DFT results

## 1T-SnSe₂ in No. 164, +2% uniaxial strain along [0001]
r2SCAN+D3(BJ) results
remark: doubtful: two programs disagree under rev-vdW-DF2
lattice parameter c: 6.347 Å
lab value: unstrained SnSe2 (P-3m1): c = 6.14 Å (powder, X-ray diffraction)

## TiW₂Si₂C₅ in No. 160, +3% uniaxial strain along [0001]
HSE12s+SOC results
calculated Eg: 0.0 eV

## Ag₂La₂Ba₂SeS₅ in No. 8, on the lattice of Sr2La2Ag2SeS5
r2SCAN+D4 results
calculated Eg: 1.3 eV

## NaAg2InCl6 in R3, -3% biaxial strain in the (0001) plane
N12 results
average high-frequency dielectric constant: 3.456
static refractive index n(0) averaged over directions: 1.859

## LuCaSeS in No. 160
HSE06 results
bulk modulus K: 74 GPa

## Lu2Sc3In2N7 in R3m
MACE-MPA-0 (machine-learned potential) results
formation enthalpy: -1.3 eV/atom

## AuAgCuNa₃C₆ in No. 8
PBEsol results
bulk modulus K: 46 GPa

## SnLi₂MgTe₄ in No. 82
SevenNet-l3i5 (machine-learned potential) results
elastic constant C44: 13.05 GPa
Poisson's ratio (Hill): 0.339
polycrystalline P-wave velocity: 3.056 km/s
shear sound speed (polycrystalline): 1.508 km/s
Debye temperature derived from elastic moduli: 156.1 K

## MoTiSi₃C₅ in No. 156, +2% biaxial strain in the (0001) plane
HSE06 results
calculated Eg: 0.0 eV

## GaRuSr₂ in No. 160, +0.75% biaxial strain in the (0001) plane
PBEsol results
density of states N(E) averaged over approximately EF ± 0.2 eV: 0.838 states/eV per atom
⟨vF⟩: 3.456 10⁵ m/s
energy relative to the unstrained structure: 1.304 meV per atom
mean in-plane stress σ∥ (positive = tensile): 0.814 GPa

## RhNaF₆ in No. 148
PBEsol+SOC results
net spin moment: 0.2 μB per atom

## CuAu-ordered AlGaAs₂, at 2 GPa
GLLB-SC results
calculated Eg: 1.9 eV

## Sn3Pb5 in P-43m
vdW-DF-cx results
density of states N(E) averaged over approximately EF ± 0.2 eV: 0.198 states/eV per atom

## InB₄P₄Sb in No. 82
LDA results
formation enthalpy: -0.1 eV/atom

## AuMgCsTe₂ in No. 67
AM05 results
formation enthalpy: -0.7 eV/atom

## ZnSbS in No. 31
PBEsol results
frequency of the lowest Γ-point optical mode (negative values denote imaginary frequencies): 38.30 cm^-1

## WV₄Ti in No. 216
LDA results
remark: without LO-TO splitting
maximum zone-center phonon frequency (no LO-TO splitting): 418 cm^-1

## SrPb₂S₃ in No. 164, on the lattice of Ba2SrS3
LDA results
calculated lowest direct band-gap energy E_dir: 1.198 eV

## AuPdCa in No. 74
rev-vdW-DF2 results
density of states N(E) averaged over approximately EF ± 0.2 eV: 0.322 states/eV per atom

## rutile SnO₂, -0.75% biaxial strain in the (100) plane
r²SCAN results
frequency of the lowest Γ-point optical mode (negative values denote imaginary frequencies): 115.4 cm^-1
orientation-averaged phonon thermal conductivity at 300 K: 47.33 W/m·K
phonon thermal conductivity perpendicular to the c-axis at 300 K: 39.42 W/m·K
κL along the c axis at 300 K: 63.14 W/m·K
Tr(κL)/3 at 300 K with zero isotopic mass variance: 50.25 W/m·K
lab value: unstrained SnO2 (P42/mnm): thermal conductivity = 30.3 W/(m K) (ceramic, 311 K, 98% SnO2, bulk density 6.62 g/cm3); unstrained SnO2 (rutile, P42/mnm): thermal conductivity = 55 W/(m K) (in the basal plane); unstrained SnO2 (tetragonal, P42/mnm): thermal conductivity = 51.4 W/(m K) (single crystal, along c, 298 K, laser flash)

## AlGa₂As₃ in No. 164
MS1 results
formation enthalpy: -0.1 eV/atom

## Hg3HfTi2N6 in C2/m
PBEsol results
formation enthalpy: -0.6 eV/atom

## chalcopyrite GaLiSe₂
HISS+SOC results
electron effective mass m*: 0.26 m₀

## Al₅As₂Sb₃ in No. 160, on the lattice of Ga5As2Sb3
r²SCAN results
calculated Eg: 0.9 eV

## MoAs₂ in No. 194
r²SCAN results
remark: without LO-TO splitting
maximum zone-center phonon frequency (no LO-TO splitting): 365 cm^-1

## ZnBeS₂ in No. 156
MACE-MPA-0 (machine-learned potential) results
modulus of rigidity (Hill average): 39.08 GPa
Hill Young's modulus EH: 100.7 GPa
elastic constant C11: 128.9 GPa
elastic constant C12: 53.55 GPa
elastic constant C13: 42.71 GPa
elastic constant C33: 183.5 GPa

## Pt5Ag3 in Cmmm
r²SCAN results
density ρ: 16.98 g/cm3
mean NN distance: 2.770 Å
unit-cell parameter a: 7.802 Å
lattice parameter b: 8.148 Å
lattice parameter c: 3.997 Å
mean bond length between the Pt site and its 12 nearest neighbours: 2.821 Å

## SrPdH2 in R-3m, on the lattice of BaPdH2
BEEF-vdW results
frequency of the lowest Γ-point optical mode (negative values denote imaginary frequencies): 63.73 cm^-1

## NiCoLaAs₂ in No. 119, -2% uniaxial strain along [001]
r²SCAN results
remark: doubtful: it relaxed to a cell whose proportions differ from the given one's by over 8%
frequency of the lowest Γ-point optical mode (negative values denote imaginary frequencies): 105.6 cm^-1

## AlTi₂ in No. 63
PBEsol results
mean atomic volume: 16 A^3/atom

## Cu₃AsTe₂Se₂ in No. 5, +1% uniaxial strain along [001]
r²SCAN results
unit-cell parameter a: 12.77 Å
lattice parameter b: 5.755 Å
lattice parameter c: 5.836 Å
density ρ: 5.890 g/cm3
mean NN distance: 2.438 Å
shortest bond length from As to its first coordination sphere: 2.498 Å

## Tl2CuSbS4 in I-42m
PBEsol results
frequency of the lowest Γ-point optical mode (negative values denote imaginary frequencies): 12.20 cm^-1